Simulation summary

[r²SCAN] MoC (space group Pm-3m): shear modulus = 121 GPa, Young's modulus = 315 GPa
[MPB, on r2SCAN with the gap of HSE06] tetragonal ZnAu2O4 (space group I41/amd): least pitch of two waveguides at 633 nm = 720 nm
[r²SCAN] tetragonal CsTlIn2O4 (space group I-4): electronic permittivity by r2SCAN = 4.40
[HSE06] Ruddlesden–Popper Ba3Zr2O7: calculated least direct gap = 4.85 eV, calculated band gap with spin-orbit coupling = 4.68 eV
[r2SCAN+U] alpha-VO(SO4) (space group P4/n): volume = 11.3 Å³ per atom [experiment: volume = 11.48 Å³/atom (diffraction)]
[HSE06] orthorhombic Ag2GaNbO2(AsO4)2 (space group Pna21): calculated least direct gap = 3.83 eV
[r2SCAN+rVV10 with independent particles and HSE06's gap, at long wavelengths] Li2NbVS4 (space group Pmma): long-wave birefringence by independent particles = 0.853, long-wave refractive index by independent particles = 3.41
[scattering in proportion to the density of states in r2SCAN with spin-orbit coupling] orthorhombic CoGeTe (space group Pbca), temperature: 600: Seebeck coefficient without doping at 600 K, with scattering in proportion to the density of states = -93 μV/K
[r2SCAN+rVV10] trigonal Au2Al3 (space group P-3m1), (0001) face: work function = 4.43 eV
[ensemble Monte Carlo (on r2SCAN's valleys corrected by HSE06)] orthorhombic ordered In0.5Al0.5P (space group I212121), bands: hse06, direction: fastest, kelvin: 300, field: 100, length: 50: electron mobility along the field by Monte Carlo = 530 cm²/(V s)
[r²SCAN] trigonal ScMg7N2 (space group P-3m1): energy of formation = -0.62 eV per atom
[r²SCAN] orthorhombic Ca3Ni2Ga3 (space group Cmcm), (010) face, treated as non-magnetic: work function = 2.38 eV
[r2SCAN+rVV10] Mg8CuAg7Sb8 (space group C2): net moment = 0.00 μB per atom
[AMSET without the carriers' screening of phonons (r2SCAN's bands fitted to HSE06's, with spin-orbit coupling)] tetragonal ordered InAs0.5P0.5 (space group P-4m2): share of polar phonons in the pure crystal's scattering of electrons at 600 K = 95 %, ratio of the best axis's peak power factor with electrons at 600 K by AMSET to the worst axis's at that doping = 1.0, peak power factor with electrons at 600 K by AMSET along the best axis = 8.9 μW/(cm K²), conductivity with 10¹⁹ electrons per cm³ at 600 K by AMSET = 958 S/cm, mobility with 10¹⁹ electrons per cm³ at 600 K by AMSET = 598 cm²/(V s)
[r²SCAN] cubic Cs2NaIrF6 (space group Fm-3m), (210) face (remark: may be polar): surface energy = 0.54 J/m²
[r²SCAN] CuTi6NbN8 (space group Fm-3m), (100) surface: surface energy = 1.11 J/m²